Calculated properties

r2SCAN predicts that hexagonal AlN2Y3 (P63/mmc, no. 194) has a magnetic moment per atom of 0.0 μ_B/atom. r²SCAN+rVV10 gives Mg2In2Se5 (P-3m1) a κ_lat along the a axis at 300 K from the phonon Boltzmann equation in r2SCAN of 4.84 W/(m K), a r2SCAN lattice thermal conductivity κ_L in the b direction at 300 K from the phonon Boltzmann equation of 4.84 W/(m K), a c-axis lattice thermal conductivity at 300 K from the Boltzmann transport equation with r2SCAN of 0.93 W/(m K), a phonon MFP at 50% of cumulative κ_L at 300 K from the Boltzmann transport equation with r2SCAN of 31.4 nm, a κ_L (avg., isotopically pure, 300 K, r2SCAN-BTE) of 3.58 W/(m K) and a r2SCAN BTE 4ph share of heat-carrying phonon scattering at T = 300 K of 13.7 %. HSE06 gives monoclinic O9Sr3W2 (C2/c, no. 15) an E_f of -2.7 eV atom⁻¹. LDA predicts that tetragonal CuV2 (I4/mmm, no. 139) has an E_f of 0.2 eV atom⁻¹. r²SCAN+rVV10 predicts that monoclinic CdCu2Se3SiTe (Cm, no. 8) has a magnetic moment per atom of 0.0 μ_B/atom. r²SCAN+rVV10 gives the orthorhombic NaS3Tl(110) surface (Cmc21, no. 36) a surface energy of 0.3 J m⁻². r2SCAN gives tetragonal Cu2Sc (I4/mmm, no. 139) a ρ of 6.42 g/cc, an energy relative to competing phases of -6 meV/atom, a crystal binding energy relative to isolated atoms of 4.18 eV atom⁻¹ and a density of states at the Fermi level of 0.36 per eV per atom. In experiments on Y2Si2O7 (γ, P21/c), the bulk modulus is 112 GPa (ceramic). r2SCAN gives alpha-YPS a bulk modulus B_0 of 101 GPa. r²SCAN with the coupling to phonons predicts that hexagonal HfSc (P-6m2, no. 187) has an electronic heat capacity coefficient γ_el (r2SCAN functional) of 11.24 mJ/(mol K²). strained cells' stresses (r²SCAN+rVV10) gives orthorhombic ZnGeN2 (Pna21) a longitudinal elastic constant c_l (input to AMSET) of 327 GPa. strained cells' stresses (r²SCAN+rVV10) gives tetragonal Bi2OSe2 (P4/nmm, no. 129) (temperature: 600, carriers: electrons, doping: 19) a longitudinal elastic constant c_l (input to AMSET) of 98 GPa. r²SCAN+rVV10 gives Mg4Te3S (P-43m) an atomic volume of 30 Å^3/atom. HSE06 predicts that tetragonal Nd2O5Pd2 (P42/m, no. 84) (remark: 4f moments left out) has a magnetic moment per atom of 0.0 μ_B/atom. r2SCAN predicts that Pa2MgIr2 (P4/mbm) has a ρ of 13.72 g/cc, an energy relative to competing phases of 3 meV/atom, a crystal binding energy relative to isolated atoms of 6.51 eV atom⁻¹ and a density of states at the Fermi level of 0.99 per eV per atom. r2SCAN gives hexagonal BeCrLa3S7 (P63, no. 173) a phonon MFP at 50% of cumulative κ_L at 300 K from the Boltzmann transport equation with r2SCAN of 54.8 nm and a r2SCAN BTE 4ph share of heat-carrying phonon scattering at T = 300 K of 4.0 %. In the lab, LiBO2 (P21/c) shows an optical gap of 7.56 eV (vacuum-UV transmission cutoff). HSE06 predicts that LiBO2 (I-42d) has a computed smallest direct band-gap energy E_g,dir of 9.28 eV. r2SCAN predicts that orthorhombic Cd6InSr2 (Cmcm, no. 63) has an atomic volume of 26 Å^3/atom. r2SCAN predicts that monoclinic CuGaMnSe3 (Cc, no. 9) (temperature: 300) (remark: without scattering by spins) has a r2SCAN Boltzmann-transport lattice thermal conductivity κ_l along the best-conducting direction at 300 K of 4.97 W/(m K), a κ_L (avg., isotopically pure, 300 K, r2SCAN-BTE) of 4.63 W/(m K), a κ_lat along the a axis at 300 K from the phonon Boltzmann equation in r2SCAN of 4.78 W/(m K), a r2SCAN lattice thermal conductivity κ_L in the b direction at 300 K from the phonon Boltzmann equation of 4.32 W/(m K) and a c-axis lattice thermal conductivity at 300 K from the Boltzmann transport equation with r2SCAN of 4.85 W/(m K). r2SCAN predicts that monoclinic CN3Ti8 (C2/m, no. 12) has a ρ of 4.82 g/cc, an energy relative to competing phases of 37 meV/atom, a crystal binding energy relative to isolated atoms of 6.20 eV atom⁻¹ and a density of states at the Fermi level of 0.61 per eV per atom. r2SCAN gives the (101) surface of orthorhombic YF3 (Pnma) an E_vac − E_VBM of 9.2 eV. r2SCAN predicts that orthorhombic Al3BaNdO7 (Cmm2, no. 35) has a ρ of 4.70 g/cc and an energy relative to competing phases of 29 meV/atom. r2SCAN predicts that trigonal N4Y3Zr2 (P-3m1, no. 164) has a ρ of 6.13 g/cc, an energy relative to competing phases of 45 meV/atom, a crystal binding energy relative to isolated atoms of 6.49 eV atom⁻¹ and a density of states at the Fermi level of 0.22 per eV per atom. As measured, Ca4SmO(BO3)3 (Cm) has a volume of 12.76 Å³/atom (diffraction). r2SCAN gives monoclinic calcium samarium oxyborate (Ca4SmO(BO3)3) (Cm, no. 8) an atomic volume of 13 Å^3/atom. HSE06 with spin-orbit coupling where it matters, averaged at 300 K, over all directions gives tetragonal zirconium oxide sulfide (P4/nmm, no. 129) an average hole effective mass (HSE06) of 0.60 m₀. r²SCAN, with independent particles gives orthorhombic CuGdSi2 (Cmcm, no. 63) a film extinction coefficient at 365 nm of 2.87 and a film refractive index at 365 nm of 2.40. Eliashberg theory (on r²SCAN's linear response, with PBEsol's spin-orbit correction) predicts that monoclinic C2Sc2W (C2/m, no. 12) (spin-orbit: if heavy) has a ξ_clean (r²SCAN, incl. spin-orbit coupling correction, if any) of 328 nm and a product λ⟨ω²⟩ of EPC constant and mean square phonon frequency in r2SCAN, with any SOC correction of 822 meV². HSE06 gives tetragonal CaGa2Mg2N4 (P42/m, no. 84) an E_f of -0.7 eV atom⁻¹. r²SCAN+rVV10 predicts that Cu2TiTe3 (C2/m) (wavelength: 850, thickness: 10) (remark: only rough, in a semimetal) has a plasma frequency anisotropy ω_p,mid/ω_p,max along the principal axes of 0.40. strained cells' stresses (r²SCAN+rVV10) predicts that orthorhombic HgMg2Te3 (Imm2, no. 44) (temperature: 600, bands: hse06, carriers: electrons, doping: 19) has a longitudinal elastic constant c_l (input to AMSET) of 57 GPa. r2SCAN predicts that tetragonal AlCuS4Zn2 (I-42m, no. 121) (temperature: 300, carriers: electrons, doping: 19) has a longitudinal elastic constant c_l (input to AMSET) of 132 GPa. r²SCAN+rVV10 predicts that tetragonal BaBr4Cs2 (I-42d, no. 122) has a bulk modulus B_0 of 21 GPa. r2SCAN predicts that the CsCl-type MgPd(211) surface (Pm-3m, no. 221) has a vacuum work function of 3.9 eV.